With r2SCAN+rVV10, we obtain for monoclinic Cs₃RhClF₅ in #8 a theoretical electronic band gap of 2.44 eV.
Calculations on orthorhombic LaRhO₃ in #62 (temperature: 300, mass of: La, mass: 209.0) with Boltzmann equation in PET-OMat, on a structure that the potential relaxed and DFT didn't, with La's mass set to 209 yield an average κ_L at room temperature (MLIP, BTE, one element's mass modified) of 3.99 W m-1 K-1, a phonon thermal conductivity κ_ph in the best heat-conducting direction at room temperature with the mass of one atomic species altered (Boltzmann transport, machine learning interatomic potential) of 4.05 W m-1 K-1, a smallest eigenvalue of κ_lat (MLIP, phonon BTE, T = 300 K, one element's mass altered) of 3.95 W m-1 K-1, a ratio of κ_ph along the most conductive direction to that along the least conductive at room temperature with one element assigned a different mass (Boltzmann transport, ML force field) of 1.03, an average κ_L at room temperature without isotope scattering (MLIP, BTE, one element's mass altered) of 4.00 W m-1 K-1 and a phonon ⟨Γ/ω⟩ at room temperature (MLIP, BTE, modified mass for one element) of 3.1 %.
With DFT-r2SCAN, we obtain for cubic Cs₂LiAlCl₆ in #225 a formation energy of -2.09 eV atom⁻¹.
With r2SCAN+rVV10, we obtain for monoclinic HfGeAs₂Te₆ in #8 (no spin) an average volume per atom of 29.9 Å3/atom.
Calculations on cubic NiO with DFT-r2SCAN yield an average volume per atom of 9.0 Å3/atom. As measured, it has a volume of 9.08 Å³/atom (diffraction).
Calculations on trigonal TlSbO₃ in #163 with optB86b-vdW yield a crystallographic density D_x of 6.96 g/cm³ and an E_compound − E_competing phases of -83 meV/atom.
With optB86b-vdW, we obtain for 2H-LiNbSe2 in P63/mmc a crystallographic density D_x of 5.94 g/cm³.
With r2SCAN+rVV10, we obtain for HfSnS3 in Pnma an electron density-of-states effective mass of 2.02 m₀, a lightest principal electron mass of 0.25 m₀, a m*_e along the heaviest axis of 9.08 m₀, an energy separation to the next conduction band at the CBM of 0.10 eV, a DOS effective mass m_d* for holes of 1.15 m₀ and a smallest principal effective mass of holes of 0.52 m₀.
Calculations on monoclinic UO₂(SO₃) in #11 with DFT-r2SCAN yield a theoretical E_g^dir of 1.93 eV.
Calculations on hexagonal WO₃ in #183 with an independent-particle absorption spectrum (r2SCAN+D4, shifted to HSE06's gap) yield a high-frequency dielectric constant ε_∞ in the independent-particle approximation of 4.76, a zero-frequency birefringence at the independent-particle level of 0.163, an index of refraction n(λ → ∞) at the independent-particle level of 2.18 and a theoretical energy of the absorption threshold above the fundamental gap of 0.68 eV. Experiment gives WO3 (P21/c) an electronic permittivity of 5 (300 K), a size of the birefringence of 0.42 (single crystal, 298 K, maximum birefringence, modified Chaulnes method) and a refractive index of 2.5 (single crystal, 298 K, mean of principal indices, modified Chaulnes method).
Calculations on hexagonal ThReB in #187 with r2SCAN+rVV10 yield a crystallographic density D_x of 13.32 g/cm³, an E_compound − E_competing phases of 204 meV/atom, an E_coh of 7.02 eV atom⁻¹ and a Fermi-level density of states of 0.25 per eV per atom.
Calculations on YSiB3O8 in P212121 with DFT-r2SCAN yield a theoretical E_g^dir of 6.08 eV.
With DFT-r2SCAN, we obtain for orthorhombic CsGaOCl₂ in #57 (temperature: 300) a lattice thermal conductivity along the most conductive direction at room temperature (BTE, r2SCAN) of 1.50 W m-1 K-1, a r2SCAN BTE phonon thermal conductivity κ_ph in the direction of poorest heat conduction at room temperature of 0.49 W m-1 K-1, a κ_L anisotropy (max/min) at room temperature from the r²SCAN phonon BTE of 3.06, a κ_L (avg., isotopically pure, 300 K, r2SCAN-BTE) of 0.85 W m-1 K-1, a mean phonon Γ/ω at room temperature (r2SCAN BTE) of 4.5 % and a relative coherence contribution to the lattice thermal conductivity at room temperature (BTE, r2SCAN) of 16 %.
With r2SCAN+rVV10, we obtain for tetragonal Cu₂CrSnS₄ in #121 a net spin moment of 0.00 μB per atom.
Calculations on LiTi3N4 in Cmmm with PBEsol, at 300 K with vibrations yield a PBEsol volume at room temperature including vibrational effects of 9.22 Å3/atom.
With DFT-r2SCAN, we obtain for rhombohedral Bi₃Se₄ in #166 an average volume per atom of 30.2 Å3/atom. Measurements on it find a volume of 29.67 Å³/atom (diffraction).
Calculations on rhombohedral Na₂Sn(OH)₆ in #148 with r2SCAN+rVV10 yield a theoretical E_g^dir of 4.38 eV.
With r2SCAN+rVV10, we obtain for monoclinic CsBi₂ClF₆ in #12 an average volume per atom of 17.7 Å3/atom.
With r2SCAN+rVV10, we obtain for K3MoH9 in P63/mmc an average volume per atom of 13.7 Å3/atom.
Calculations on Cs8Ta7SbF48 in R-3 with DFT-r2SCAN yield an average volume per atom of 19.2 Å3/atom.
Calculations on Na2CO3 in C2/c with r2SCAN, of the electrons alone, at long wavelengths yield a refractive index of 1.419 and an optical anisotropy Δn of 0.122. As measured, Na2CO3 (phase not stated) has a refractive index of 1.535 (at 589 nm, anisotropic crystal).
Calculations on tetragonal ScPb in #141 with DFT-r2SCAN yield a net spin moment of 0.00 μB per atom.
Calculations on tetragonal Nb₂BeGe₂ in #127 with a learned potential, on a structure that the potential relaxed and DFT didn't yield a V_MLIP (MLIP-relaxed geometry, not DFT-relaxed) of 15.33 Å3/atom, a MLIP formation energy (MLIP-relaxed structure, no DFT relaxation) of -0.124 eV atom⁻¹ and a MLIP energy above competing phases (MLIP-relaxed structure, no DFT relaxation) of 309 meV/atom.
With DFT-r2SCAN, we obtain for orthorhombic RbLiHfTe₃ in #62 a theoretical E_g^dir of 0.82 eV.